Simulation summary

* cubic perovskite TlNiF3 (Pm-3m), +2% biaxial strain in the (110) plane: DFT-LDA net spin moment 0.00 μB per atom [experiment: unstrained TlNiF3 (6H, P63/mmc): saturation moment per atom 0.084 μB (77 K)]
* NaGdRuH6 (sodium gadolinium ruthenium hydride) (F-43m): DD-RSH-CAM net spin moment 0.78 μB per atom
* infinite-layer GdNiO2: r2SCAN meta-GGA net spin moment 1.99 μB per atom
* Ba2SrFeS6 (barium strontium iron sulfide) (I4/m): HSE06 hybrid DFT net spin moment 0.40 μB per atom
* MnFe2Al3 (Cmmm), at 8 GPa: OFR2 net spin moment 0.52 μB per atom
* Co2PdPtNi5 (P-1), P-1 order with 100% unlike pairs: HSE06 hybrid DFT net spin moment 1.02 μB per atom
* europium(III) fluoride (P63/m): r2SCAN meta-GGA net spin moment 1.50 μB per atom
* Cs4IrS4 (cesium iridium sulfide) (C2/m): vdW-DF-cx (remark: not the ground state) net spin moment 0.29 μB per atom
* manganese silicon telluride (P-31c), at p = 6 GPa: HSE06 hybrid DFT (remark: not the ground state) net spin moment 1.06 μB per atom
* Nb4CrCN4 (I4mm): DFT (PBEsol) (remark: doubtful) net spin moment 0.22 μB per atom
* FeAgO4 (I-4): r2SCAN meta-GGA net spin moment 0.18 μB per atom
* cubic perovskite RbUO3: r2SCAN meta-GGA net spin moment 0.20 μB per atom
* MnB4 (Immm), spins parallel: DFT-LDA net spin moment 0.09 μB per atom
* Fe-Ni compound Fe3Ni7 (C2/m), +4.5% biaxial strain parallel to (001), zero out-of-plane strain: DFT (PBEsol) net spin moment 1.31 μB per atom [experiment: unstrained Fe0.3Ni0.7 (alloy, Fm-3m): saturation moment per atom 1.26 μB (magnetisation)]
* RuCo4Cu4 (I4/mmm): HSE06 hybrid DFT net spin moment 1.16 μB per atom
* TiCu2Al (P4/mmm): r²SCAN+SOC net spin moment 0.23 μB per atom
* Co7Ni2Cu (P3m1), -2.4% uniaxial strain along [0001]: r2SCAN meta-GGA net spin moment 1.39 μB per atom
* Mn-Fe-Pt-Ni compound Mn3Fe3Pt2Ni2 (P4mm), at p = 6 GPa: HSE03 net spin moment 2.27 μB per atom
* Na2LiFeH6 (sodium lithium iron hydride) (P-3m1), magnetic ordering: UUD: PBEsol+SOC net spin moment 0.03 μB per atom
* MnPt4Cd3 (Pmmm), on the lattice of MnPt4Zn3: BEEF-vdW net spin moment 0.56 μB per atom
* MnFe2B4 (manganese iron boride) (Immm): SCAN+rVV10 net spin moment 0.76 μB per atom
* ReNi2Pd2Cu3 (P4mm): WC net spin moment 0.20 μB per atom
* Mg-Cr-Rh-Ga compound MgCrRh4Ga2 (P4/mmm): MS-PBEl net spin moment 0.00 μB per atom
* KGdTe2 (potassium gadolinium telluride) (R-3m): vdW-DF-cx+U net spin moment 1.75 μB per atom
* Mg3MnO4 (magnesium manganese oxide) (Pmmm), -1.6% isotropic strain within the (010) plane: DFT (PBEsol) net spin moment 0.00 μB per atom
* CrSnO2 (chromium tin oxide) (P63/mmc), magnetic moments in a 90° spiral: AM05 net spin moment 0.00 μB per atom
* Na3CrO8 (I-42m): r2SCAN meta-GGA net spin moment 0.08 μB per atom
* Ti-Co compound TiCo5 (F-43m), in the HfCo5 lattice: r2SCAN meta-GGA (remark: doubtful) net spin moment 1.30 μB per atom
* MnFe2MgN (manganese iron magnesium nitride) (P4/mmm), +2% isotropic strain within the (001) plane: SOGGA net spin moment 0.86 μB per atom
* pyrochlore gadolinium stannate, +5.4% [110]/[001] shear strain: r2SCAN meta-GGA net spin moment 1.27 μB per atom
* Rh-Co compound RhCo (Pm-3m): DFT (PBEsol) net spin moment 1.52 μB per atom
* Sr4CrFeO6 (strontium chromium iron oxide) (C2/m), [001] axis strained by +1.6%, remaining dimensions unchanged: vdW-DF2 net spin moment 0.15 μB per atom